First-principles data

According to PET-OMAD-S (machine-learned potential), PbSiS4 in I-4 (at 6 GPa) has a cell volume per atom of 20.6 Å3/atom.
According to DFT-PBEsol, gallium sesquioxide in P-4m2, #115 has a cell volume per atom of 11.3 Å3/atom. Experiment gives Ga2O3 (C2/m) a volume of 10.44 Å³/atom (273 K, diffraction).
At the DFT-PBE level, molybdenum monophosphide in Fm-3m, #225 shows a cell volume per atom of 15.2 Å3/atom. As measured, MoP (P-6m2) has a volume of 14.35 Å³/atom (diffraction).
At the DFT-r2SCAN level, TiRuIrAl in P4mm (+3.6% biaxial strain in the (110) plane) shows a cell volume per atom of 14.7 Å3/atom.
At the DFT-PBEsol level, BeHg₃Zn₂S₆ in Cm, #8 shows a cell volume per atom of 21.3 Å3/atom.
According to DFT-PBEsol, CSn₅ in Imm2, #44 (external pressure of 2 GPa) has a cell volume per atom of 26.4 Å3/atom.
At the GFN1-xTB (tight binding) level, SnSi₇ in P-43m, #215 (-0.5% (001) biaxial strain) shows a cell volume per atom of 22.9 Å3/atom.
According to MACE-MPA-0+D3(BJ) (machine-learned potential), BiSbTe₃ in P3m1, #156 (external pressure of 1 GPa) has a cell volume per atom of 31.9 Å3/atom.
According to DFT-PBEsol, HfWO₅ in Pmm2, #25 (external pressure of 8 GPa) has a cell volume per atom of 13.4 Å3/atom.
According to DFT-PBE, CsPbBr₂Cl in P4/mmm, #123 has a cell volume per atom of 41.5 Å3/atom.
According to WC, rock-salt stannous telluride in Fm-3m, #225 (+2% (001) biaxial strain) has a cell volume per atom of 33.0 Å3/atom. In the lab, unstrained SnTe (Fm-3m) shows a volume of 31.45 Å³/atom (diffraction).
At the MACE-MPA-0 (machine-learned potential) level, copper antimony diselenide in R3m, #160 (external pressure of 2 GPa) shows a cell volume per atom of 25.6 Å3/atom.
According to DFT-PBEsol, BST 50/50 in Amm2, #38 (+1% uniaxial deformation along [100]) has a cell volume per atom of 12.3 Å3/atom.
According to DFT-PBE, rock-salt manganese monotelluride (remark: not the ground state) has a cell volume per atom of 23.6 Å3/atom. Measurements on it find a volume of 26.73 Å³/atom (diffraction).
At the PET-MAD-S 1.6 (machine-learned potential) level, Pd₂CuSn in P2₁/m, #11 shows a cell volume per atom of 15.5 Å3/atom.
At the DFT-PBEsol level, rock-salt gallium monophosphide shows a cell volume per atom of 16.5 Å3/atom. In the lab, GaP (F-43m) shows a volume of 20.24 Å³/atom (diffraction).
According to PET-MAD-S 1.6 (machine-learned potential), ScIn₃N₄ in Pm-3m, #221 (+1.2% uniaxial deformation along [111]) has a cell volume per atom of 12.4 Å3/atom.
According to CHGNet 0.3.0 (machine-learned potential), Pb₅STe₄ in I4/mmm, #139 has a cell volume per atom of 34.2 Å3/atom.
At the DFT-r2SCAN level, zinc-blende CdTe in F-43m (+2.4% uniaxial strain along [110]) shows a cell volume per atom of 35.5 Å3/atom. In experiments on unstrained CdTe (F-43m), the volume is 34.01 Å³/atom (diffraction).
At the MACE-MPA-0 (machine-learned potential) level, calcium digermanide in I4/mmm, #139 shows a cell volume per atom of 22.4 Å3/atom.
According to SevenNet-l3i5 (machine-learned potential), lithium scandium tetrafluoride in R-3m, #166 has a cell volume per atom of 11.4 Å3/atom.
At the DFT-PBE level, Sc₂AlGa₃N₆ in Cm, #8 (external pressure of 1.5 GPa) shows a cell volume per atom of 10.5 Å3/atom.
At the SevenNet-0 (machine-learned potential) level, LuBiAl₂O₆ in R3, #146 (-1.2% (0001) biaxial strain) shows a cell volume per atom of 10.6 Å3/atom.
According to EAM (force field), NiAl4 in C2/m (at 5 GPa) has a cell volume per atom of 13.8 Å3/atom.
At the DFT-r2SCAN level, YPtBi in F-43m shows a cell volume per atom of 25.1 Å3/atom.
According to PET-OMat-S (machine-learned potential), GeSb₂S₂Te₂ in Cm, #8 (external pressure of 1 GPa) has a cell volume per atom of 29.2 Å3/atom.
According to revPBE, BaAlS₂F in P4/mmm, #123 has a cell volume per atom of 19.9 Å3/atom.
At the SevenNet-l3i5 (machine-learned potential) level, antiperovskite Sr₃PbO shows a cell volume per atom of 28.5 Å3/atom. As measured, it has a volume of 27.32 Å³/atom (diffraction).
According to DFT-PBE, CSi₅ in Amm2, #38 has a cell volume per atom of 16.9 Å3/atom.
According to DFT-PBEsol, In₂Cu in Fm-3m, #225 (pressure: 20 GPa, input space group: Fm-3m) has a cell volume per atom of 17.1 Å3/atom.
At the DFT-r2SCAN level, Pt5Rh3 in I4/mmm (+0.5% biaxial strain in the (001) plane) shows a cell volume per atom of 14.8 Å3/atom.
According to PET-OMAD-S+D3(BJ) (machine-learned potential), lithium metaantimonate in R-3, #148 (-4.5% (11-20) biaxial strain) has a cell volume per atom of 10.3 Å3/atom. When unstrained LiSbO3 (Pnna) is measured, the volume is 10.78 Å³/atom (diffraction).